{"formula": "NbRuO4", "sg": "Cmmm", "case": "+2.25% shear strain between [001] and [010]", "xc": "AM05", "net magnetization [Bohr magnetons per atom]": 0.14}
{"formula": "Bi2Te3", "sg": "R-3m", "case": "+0.8% biaxial strain in the (0001) plane", "xc": "DFT-LDA", "remark": "doubtful: the gap is so narrow that the bands may be crossed or inverted", "computed Eg (direct) [eV]": 0.108, "measured": "unstrained Bi2Te3 (R-3m): smallest direct gap = 0.18 eV"}
{"formula": "BiSbO4", "sg": "P-4m2", "case": "at 12 GPa", "xc": "DFT (PBE)", "mean atomic volume [A^3/atom]": 12.2, "measured": "BiSbO4 (C2/c) at ambient pressure: volume = 12.86 Å³/atom (293 K, diffraction)"}
{"formula": "FeNbO4", "sg": "Cmmm", "case": "spins alternating (010) planes", "xc": "DFT (PBEsol)", "volumetric mass density [g/cm3]": 5.365, "⟨dNN⟩ [Å]": 1.979}
{"formula": "NbScH2", "sg": "Pmmm", "xc": "PET-MAD-S 1.6 (machine-learned potential)", "mean atomic volume [A^3/atom]": 11.6}
{"formula": "α-Li3N", "case": "+2% biaxial strain in the (0001) plane, other dimensions held", "xc": "DFT (r2SCAN)", "remark": "without LO-TO splitting", "highest Γ-point phonon frequency [1/cm]": 683}
{"formula": "NiFe7", "sg": "Im-3m", "case": "-1.6% biaxial strain in the (111) plane", "xc": "CHGNet 0.3.0 (machine-learned potential)", "strain energy [meV/atom]": 3.905, "average in-plane stress (tensile positive) [GPa]": -3.421}
{"formula": "NiCoMoSi6", "sg": "I4mm", "xc": "MACE-MPA-0 (machine-learned potential)", "mean atomic volume [A^3/atom]": 13.8}
{"formula": "TiHfSi2", "sg": "Pmn21", "case": "-1% uniaxial strain along [100]", "xc": "DFT (PBEsol)", "electronic DOS in a window of about ±0.2 eV centered on the Fermi energy [states/eV per atom]": 0.278, "strain energy [meV/atom]": 1.142, "applied uniaxial stress (σ > 0 for tension) [GPa]": -2.100}
{"formula": "GeBi2Sb2Se7", "sg": "P3m1", "xc": "rev-vdW-DF2", "formation enthalpy [eV per atom]": -0.32}
{"formula": "Pt4YLaSi4", "sg": "P4mm", "xc": "DFT (PBEsol)", "mean atomic volume [A^3/atom]": 17.4}
{"formula": "tetragonal YOCl", "sg": "P4/nmm", "xc": "DFT (PBE)", "mean atomic volume [A^3/atom]": 17.2, "measured": "volume = 16.75 Å³/atom (diffraction)"}
{"formula": "Mo2S2SeTe", "sg": "P3m1", "xc": "hybrid DFT (HSE06)", "computed Eg (direct) [eV]": 0.889}
{"formula": "Fe2YLaO6", "sg": "P-3m1", "xc": "SevenNet-l3i5 (machine-learned potential)", "remark": "not the ground state", "C44 [GPa]": 75.58, "Poisson's ratio (Hill)": 0.352, "polycrystalline longitudinal sound velocity [km/s]": 6.335, "polycrystalline transverse sound velocity [km/s]": 3.026, "ΘD (elastic) [K]": 422.6}
{"formula": "Ge3C2", "sg": "Cm", "case": "+1.5% biaxial strain in the (001) plane", "xc": "DFT (PBE)", "electronic DOS in a window of about ±0.2 eV centered on the Fermi energy [states/eV per atom]": 0.221, "strain energy [meV/atom]": 2.403, "average in-plane stress (tensile positive) [GPa]": 2.029}
{"formula": "Ca2H2ClBr", "sg": "P4mm", "case": "-2% biaxial strain in the (001) plane", "xc": "hybrid DFT (HSE06)", "computed band gap [eV]": 5.13}
{"formula": "SnGeSi10", "sg": "Cm", "case": "-2.4% biaxial strain in the (010) plane", "xc": "DFT (PBE)", "a-axis length [Å]": 20.05, "b-axis lattice constant [Å]": 4.000, "lattice parameter c [Å]": 6.674, "volumetric mass density [g/cm3]": 3.108, "⟨dNN⟩ [Å]": 2.344, "shortest bond length from Sn to its first coordination sphere [Å]": 2.506}
{"formula": "Ta2ScLuO8", "sg": "P2", "case": "-2.25% biaxial strain in the (001) plane, other dimensions held", "xc": "r²SCANh", "computed Eg (direct) [eV]": 5.672}
{"formula": "MoNbSe3S", "sg": "P3m1", "case": "-1.5% biaxial strain in the (0001) plane", "xc": "r²SCAN+rVV10", "remark": "doubtful: it includes the strain energy of another functional's geometry", "strain energy [meV/atom]": 17.45}
{"formula": "ScP2S4Br", "sg": "P4/mmm", "xc": "PET-MAD-S 1.6 (machine-learned potential)", "mean atomic volume [A^3/atom]": 23.7}
{"formula": "AgCo", "sg": "R-3m", "case": "+0.75% uniaxial strain along [0001]", "xc": "EAM (force field)", "strain energy [meV/atom]": 0.494, "applied uniaxial stress (σ > 0 for tension) [GPa]": 1.475}
{"formula": "TiMgO3", "sg": "P4mm", "case": "at 15 GPa", "xc": "DFT-LDA", "remark": "doubtful", "electron effective mass m* [mₑ]": 0.70}
{"formula": "Ca2SSe", "sg": "P-6m2", "xc": "DFT (r2SCAN)", "lowest optical phonon frequency at Γ (imaginary shown as negative) [1/cm]": 103.0}
{"formula": "Hf2SSe3", "sg": "P3m1", "case": "+2% biaxial strain in the (0001) plane", "xc": "hybrid DFT (HSE06)", "computed band gap [eV]": 1.21, "measured": "unstrained Hf2SSe3 (alloy, P-3m1): band gap = 1.35 eV (300 K, optical absorption edge)"}
{"formula": "Pd2Pt2GeSi3", "sg": "Pm", "case": "-2.25% uniaxial strain along [010]", "xc": "DFT (PBE)", "electronic DOS in a window of about ±0.2 eV centered on the Fermi energy [states/eV per atom]": 0.286}
{"formula": "InGa2BN4", "sg": "P3m1", "case": "at 12 GPa", "xc": "GW (G0W0@PBEsol)", "computed Eg (direct) [eV]": 1.978}
{"formula": "NbLuSe6", "sg": "Pm", "case": "at 4 GPa", "xc": "PBE+D3(BJ)", "a-axis length [Å]": 5.195, "b-axis lattice constant [Å]": 3.491, "lattice parameter c [Å]": 9.139, "volumetric mass density [g/cm3]": 7.515, "⟨dNN⟩ [Å]": 2.588, "shortest bond length from Se to its first coordination sphere [Å]": 2.441}
{"formula": "NaLaO2", "sg": "R-3m", "case": "at 10 GPa", "xc": "AM05", "mean atomic volume [A^3/atom]": 18.1}
{"formula": "trigonal Se", "sg": "P3221", "xc": "DFT (r2SCAN)", "mean atomic volume [A^3/atom]": 29.1, "measured": "volume = 27.26 Å³/atom (diffraction)"}
{"formula": "SiGe", "sg": "Pmma", "case": "+2% biaxial strain in the (010) plane", "xc": "DFT (PBEsol)", "a-axis length [Å]": 4.005, "b-axis lattice constant [Å]": 3.897, "lattice parameter c [Å]": 5.664, "volumetric mass density [g/cm3]": 3.783, "⟨dNN⟩ [Å]": 2.413, "shortest bond length from Si to its first coordination sphere [Å]": 2.406}
{"formula": "ZrSSe", "case": "sheet, on the lattice of SnSSe", "xc": "MS2", "remark": "doubtful", "ionization potential (IP) [eV]": 6.20}
{"formula": "Si3Ge5", "sg": "Pmm2", "case": "+1.5% biaxial strain in the (100) plane, other dimensions held", "xc": "DFT (PBEsol)", "remark": "without LO-TO splitting", "highest Γ-point phonon frequency [1/cm]": 440}